Calculated properties

Task: estimate the r2SCAN result for CuHgF<sub>5</sub> [No. 12].
Answer: calculated largest eigenvalue gap in the neighborhood of the Fermi level 1.433 eV

Task: estimate the B1WC result for substitutional Mg on the Ge site (Mg<sub>Ge</sub>) in pyrite-type GeN<sub>2</sub> (Mg doping level: 25%) (remark: doubtful: the moment doesn't fit the electron count, so bands are partly filled on this k-mesh).
Answer: calculated largest eigenvalue gap in the neighborhood of the Fermi level 2.216 eV, calculated electronic gap between occupied and empty levels 0.000 eV, net spin magnetic moment per cell 0.889 Bohr magnetons and max. atomic spin moment m<sub>s</sub> 0.106 Bohr magnetons

Q: What does PBEsol give for RbZn<sub>2</sub>BO<sub>3</sub>Cl<sub>2</sub> [No. 155]?
A: The calculated largest eigenvalue gap in the neighborhood of the Fermi level is 3.837 eV and the calculated electronic gap between occupied and empty levels is 3.837 eV.
Experimentally, it has an optical gap of 6.26 eV (UV absorption).

Q: What does DD-RSH-CAM give for P substituting for N in LaCN2F [Cmcm] (1 in 20)?
A: The calculated largest eigenvalue gap in the neighborhood of the Fermi level is 4.408 eV and the calculated electronic gap between occupied and empty levels is 4.408 eV.

Q: What does LDA give for a neutral native Sn interstitial (Sn<sub>i</sub>) in Li<sub>2</sub>SnGeS<sub>4</sub> [No. 8] (32 atoms/cell)?
A: The calculated largest eigenvalue gap in the neighborhood of the Fermi level is 0.713 eV and the calculated electronic gap between occupied and empty levels is 0.713 eV.

Q: What does HISS+SOC give for a neutral Te vacancy (V<sub>Te</sub>) (next to 1 Cd and 3 Zn) in Cd<sub>3</sub>Zn<sub>3</sub>S<sub>4</sub>Te<sub>2</sub> [No. 8] (36 atoms/cell)?
A: The calculated largest eigenvalue gap in the neighborhood of the Fermi level is 1.755 eV and the calculated electronic gap between occupied and empty levels is 1.755 eV.

Task: estimate the B1WC result for substitutional Cl on the F site (Cl<sub>F</sub>) in SrCuF<sub>4</sub> [No. 140] (substituted fraction x = 1/16) (remark: doubtful).
Answer: calculated largest eigenvalue gap in the neighborhood of the Fermi level 3.651 eV

Q: What does rev-vdW-DF2 give for Al<sub>4</sub>CO<sub>4</sub> [No. 36]?
A: The calculated largest eigenvalue gap in the neighborhood of the Fermi level is 3.789 eV and the calculated electronic gap between occupied and empty levels is 3.789 eV.

Q: What does EV93 give for neutral Mg on the Zn site (Mg<sub>Zn</sub>) (site 1 of 3) in MgCd<sub>2</sub>Zn<sub>3</sub>Te<sub>6</sub> [No. 8] (36 atoms/cell)?
A: The calculated largest eigenvalue gap in the neighborhood of the Fermi level is 1.607 eV and the calculated electronic gap between occupied and empty levels is 1.607 eV.

Task: estimate the PBEsol result for neutral S on the Au site (S<sub>Au</sub>) in AuHS [No. 39] (48 atoms/cell) (remark: doubtful).
Answer: calculated largest eigenvalue gap in the neighborhood of the Fermi level 1.798 eV

Q: What does PBEsol give for substitutional Li on the Zn site (Li<sub>Zn</sub>) (site 3 of 5) in CdZn<sub>5</sub>S<sub>3</sub>Se<sub>3</sub> [No. 8] (substituted fraction x = 1/15)?
A: The calculated largest eigenvalue gap in the neighborhood of the Fermi level is 1.450 eV and the calculated electronic gap between occupied and empty levels is 0.000 eV.

Task: estimate the r2SCAN result for substitutional Pb on the Si site (Pb<sub>Si</sub>) in 2H-SiC [No. 186] (Pb doping level: 4.17%).
Answer: calculated largest eigenvalue gap in the neighborhood of the Fermi level 2.680 eV and calculated electronic gap between occupied and empty levels 2.680 eV
Measurements on undoped SiC (2H, P63mc) find a band gap of 3.3 eV.